We ran DFT-PBE on TiVO4(100) surface (P-421m) (film thickness 9.2 Å) (remark: doubtful) and found that its DOS near EF (about ±0.2 eV) is 0.207 states/eV per atom and its near-EF spin polarization is 99.31 %.

We ran HSEsol on a neutral P vacancy (VP) (site 2 of 5) in Ga3Al3P5As (P1) (24-atom host supercell) (remark: doubtful) and found that its net spin magnetisation per cell is 0.000 μ_B and its maximum local spin moment is 0.000 μ_B.

We ran DFT-PBEsol on MnFe3(11-20) surface (P-6m2) (film thickness 6.1 Å) (remark: doubtful) and found that its electron work function is 4.53 eV.

We ran DFT (LDA) on ordered PbAl1.5Ga0.5O4 (P1) and found that its PbGa2O4–PbAl2O4 mixing energy (Ama2 endmembers as reference) is 3.339 meV/atom.

We ran DFT-PBEsol on Zn on the Al site (ZnAl) in Ba2AlTaO6 (Fm-3m) (1-in-4 replacement) and found that its maximum local spin moment is 0.121 μ_B.

When the (110) surface of CuInTe2 (I-42d) (8.7 Å film) is calculated with DFT-PBE, the E_vac − E_CBM is 3.86 eV.

We ran SevenNet-l3i5+D3(BJ) (machine-learned potential) on a neutral In vacancy (VIn) (site 2 of 4) in In2AlN3 (P3m1) (supercell size: 36 atoms, reference: pure elements) and found that its formation energy E_f is 6.90 eV.

We ran r2SCAN+D3(BJ) on Nb substituting for W (site 1 of 2) in TaW2MoS8 (Pmm2) (25% Nb) and found that its lattice parameter a is 3.237 Å, its b is 12.19 Å, its lattice parameter c is 5.608 Å, its average distance from the dopant site to its 6 nearest neighbors is 2.446 Å and its atomic volume change ΔΩ/Ω0 is 1.040 %.

We ran DFT-PBEsol on a 2D form of TaMoS4 and found that its lattice parameter a is 3.233 Å, its b is 5.608 Å and its thickness d from the bottommost to the topmost atom is 3.112 Å.

When SrInCdSb2 (P3m1) is calculated with MACE-MPA-0 (machine-learned potential), the C44 is 18.00 GPa and the VRH Poisson's ratio is 0.346.

When InGa2PAs2(11-20) surface (P3m1) (film thickness 6.2 Å) is calculated with PBE0, the computed lowest direct bandgap is 1.988 eV.

We ran DFT (LDA) on ordered CuInS0.5Se1.5 (C2) and found that its heat of formation is -0.45 eV atom⁻¹.

Experimentally, BN (hexagonal layered, P63/mmc) has a smallest direct gap of 6.36 eV (film, 300 K, photocurrent excitation spectroscopy). When a sheet of r-BN (R3m) (1 layer) is calculated with HSE06@PBE, the computed lowest direct bandgap is 6.130 eV.

We ran DFT-PBE on the (101) surface of TlGaTe2 (I4/mcm) (5.3 Å film) (remark: doubtful: it includes the strain energy of another functional's geometry) and found that its surface energy σ is 0.15 J/m².

We ran DFT-r2SCAN on HfWC(11-20) surface (P3m1) (film thickness 4.6 Å) and found that its electron work function is 3.47 eV.

When Ga3InN4 (Cm) is calculated with DFT (LDA), the mh* (harmonic average over directions) is 0.356 m_0.